DFT results

monoclinic Ga₅NPAs₃ [Cm, No. 8] by HSE06 -> calculated Eg^dir 0.601 eV
tetragonal Zn₈Ir(100) surface [I4/mmm, No. 139], 12.2 Å film by r2SCAN (remark: doubtful) -> average DOS within approximately ±0.2 eV of the Fermi level 0.328 states/eV per atom
tetragonal ordered CsCl₀.₇₅Br₀.₂₅ [I4/mmm, No. 139], neutral vacancy on the Cl sublattice (site 1 of 2), 32-atom cell by r2SCAN -> calculated largest eigenvalue gap in the neighborhood of the Fermi level 4.133 eV, calculated highest occupied to lowest unoccupied eigenvalue gap 0.531 eV
Ta14WMo [P4/mmm] by r2SCAN -> average DOS within approximately ±0.4 eV of the Fermi level 1.156 states/eV per atom
orthorhombic TiHf₂N [Immm, No. 71] by MS0 (remark: doubtful: it includes the strain energy of another functional's geometry) -> E_f -0.96 eV/atom
monoclinic TiCu₂Te₃ [P2₁/m, No. 11] by r²SCAN+D3(BJ) -> V/N 24.0 A^3/atom [expt.: TiCu2Te3 (C2/m): volume = 22.98 Å³/atom (diffraction)]
orthorhombic zinc diphosphide(100) surface [Pna2₁, No. 33], 18.4 Å film by HSE06 -> calculated Eg 2.14 eV [expt.: bulk ZnP2 (P41212): band gap = 2.18 eV (single crystal, 293 K)]
Sc2Rh5CuB2 [P4/mbm], neutral Sc-on-Rh antisite (4-fold site), 40-atom cell, from the pure elements by r2SCAN -> defect formation enthalpy ΔHf 1.76 eV
monoclinic ordered AlAs₀.₅Sb₀.₅ [Pm, No. 6], substitutional Si on the Al site (site 1 of 6), 1 in 12 by optB88-vdW (remark: doubtful: it includes the strain energy of another functional's geometry) -> substitution energy E_sub 1.81 eV
rhombohedral Rh₃CoAs₄S₄ [R3, No. 146] by r2SCAN -> CBM effective mass 0.55 mₑ
tetragonal NiCu₃Co₄P₄ [I-42m, No. 121] by vdW-DF2 (remark: doubtful: it includes the strain energy of another functional's geometry) -> E_f 0.07 eV/atom
orthorhombic SZO [Pnma, No. 62], substitutional P on the O site (site 2 of 2), 4.17% P by BEEF-vdW -> net magnetic moment of the simulation cell (spin only) 1 μB, largest on-site spin moment 0.327 μB